Computed values

chalcopyrite silver gallium ditelluride / DFT-PBEsol / bulk modulus: 49 GPa; vs observed: bulk modulus = 41.2 GPa (by x-ray diffraction under pressure, on a powder)
Sb2S3 (R-3m) / rev-vdW-DF2 / bulk modulus: 41 GPa; vs observed: Sb2S3 (Pnma): bulk modulus = 27.2 GPa (300 K, synchrotron powder XRD)
Ga3As2Bi (I-4m2, No. 119) / DFT (LDA) / bulk modulus: 60 GPa
YHg (Pm-3m, No. 221) / DFT-PBE / bulk modulus: 65 GPa
rock-salt SnSe (Fm-3m) / CHGNet 0.3.0 (machine-learned potential) / bulk modulus: 46 GPa; vs observed: SnSe (Pnma): bulk modulus = 31 GPa (isothermal)
TiCu (R-3m, No. 166) / EAM (force field) (remark: doubtful: it relaxed to a cell whose proportions differ from the given one's by over 8%) / bulk modulus: 90 GPa
TaNbP2 (Imm2) / SevenNet-l3i5 (machine-learned potential) / bulk modulus: 203 GPa
fcc cobalt metal / DFT-PBEsol / bulk modulus: 251 GPa; vs observed: bulk modulus = 187 GPa (fcc)